At the r²SCAN level, Tc2NCl5 [Cmcm] (remark: the magnetic order is undecided) shows a magnetic moment per atom of 0.25 Bohr magnetons per atom. At the r²SCAN level, OsAgO3 [R-3c] shows a magnetic moment per atom of 0.00 Bohr magnetons per atom. According to r2SCAN+D4, (CNCl)2(C2Cl6) [C2/m] has a ρ_calc of 1.77 g/cm³ and a formation energy with respect to competing phases of 210 meV/atom. According to GGA-PBE, Hf2MgN2Se2 [R-3m] has a magnetic moment per atom of 0.00 Bohr magnetons per atom. According to HSEsol, demicheleite-(Cl) (BiSCl) has a theoretical VBM–CBM gap of 2.55 eV. Experimentally, BiSCl (Pnma) has a band gap of 1.9 eV (powder). According to HSE06, Ba2PCl [Pnma] has a theoretical E_g^dir of 1.39 eV. At the r²SCAN level, NbRuO4 [Pc] shows a maximum local magnetic moment of 1.37 μ_B, a magnetization of 0.00 T and an energy gain of the FM state over the most stable alternative spin configuration of -155.7 meV per magnetic atom. At the r²SCAN level, Ti2PbCBi2 [P63/mmc] shows a compression modulus of 81 GPa. According to r²SCAN, Th5Si2C [C2/c] has a theoretical VBM–CBM gap of 0.00 eV. According to r²SCAN, ZnLiGe [P-6m2] has a cell volume per atom of 16.1 Å3/atom. When ZnLiGe (P-6m2) is measured, the volume is 16.49 Å³/atom (diffraction). According to GGA-PBE, epsilon-TiH2 has a ρ_calc of 3.84 g/cm³, a formation energy with respect to competing phases of -64 meV/atom, a cohesive energy of 3.77 eV/atom and a density of states at the Fermi energy of 0.35 per eV per atom. In experiments on TiH2 (I4/mmm), the density is 3.9 g/cm³ (tetragonal). In experiments on TiH2 (phase not stated), the cohesive energy is 3.59 eV per atom. According to r²SCAN, RaN2 [C2/c] has a magnetic moment per atom of 0.00 Bohr magnetons per atom. At the r2SCANh level, double perovskite LuBa2SbO6 shows a theoretical VBM–CBM gap of 5.43 eV. At the r²SCAN level, BaMg2N2 [P-3m1] shows a cell volume per atom of 15.7 Å3/atom. At the r²SCAN level, RbNaMoO4 [P21] shows a ρ_calc of 3.43 g/cm³ and a cohesive energy of 4.91 eV/atom. At the r²SCAN level, RuOF3 [Immm] shows a magnetic moment per atom of 0.00 Bohr magnetons per atom.